First-principles data

* BaZnOSe [P3m1]: HISS+SOC (remark: without LO-TO splitting) highest phonon wavenumber at q = 0 (without LO–TO splitting) 547 cm⁻¹
* Ca2PF [Pmmn]: MACE-MPA-0 (machine-learned potential) (remark: without LO-TO splitting) highest phonon wavenumber at q = 0 (without LO–TO splitting) 330 cm⁻¹
* NaAlAsH [P63mc]: PBEsol+D3(BJ)-ATM (remark: without LO-TO splitting) highest phonon wavenumber at q = 0 (without LO–TO splitting) 1638 cm⁻¹
* GaAl2As2Sb [I-4m2]: PBEsol (remark: without LO-TO splitting) highest phonon wavenumber at q = 0 (without LO–TO splitting) 365 cm⁻¹
* Cu2CdSnTe4 [I-42m], -1.6% uniaxial strain along [001]: MACE-MPA-0 (machine-learned potential) (remark: without LO-TO splitting) highest phonon wavenumber at q = 0 (without LO–TO splitting) 174 cm⁻¹; vs experiment: unstrained Cu2CdSnTe4 (I-42m): highest zone-centre phonon = 196 cm⁻¹ (powder, Raman)
* double perovskite barium indium tantalate: PBEsol (remark: without LO-TO splitting) highest phonon wavenumber at q = 0 (without LO–TO splitting) 812 cm⁻¹
* Zr2AlC [R-3m]: r2SCAN (remark: without LO-TO splitting) highest phonon wavenumber at q = 0 (without LO–TO splitting) 564 cm⁻¹
* AgPdCuSn [I-4m2]: r2SCAN (remark: without LO-TO splitting) highest phonon wavenumber at q = 0 (without LO–TO splitting) 173 cm⁻¹
* V5Ga [Cmmm]: PBEsol (remark: without LO-TO splitting) highest phonon wavenumber at q = 0 (without LO–TO splitting) 318 cm⁻¹
* Sc3InGa2N6 [P3m1]: PBEsol (remark: without LO-TO splitting) highest phonon wavenumber at q = 0 (without LO–TO splitting) 659 cm⁻¹
* Cu2CdSiSSe3 [Cm], -0.8% uniaxial strain along [100]: r2SCAN (remark: without LO-TO splitting) highest phonon wavenumber at q = 0 (without LO–TO splitting) 463 cm⁻¹
* Sr3InO [Pm-3m], keeping the Ba3InO lattice: PBEsol (remark: without LO-TO splitting) highest phonon wavenumber at q = 0 (without LO–TO splitting) 181 cm⁻¹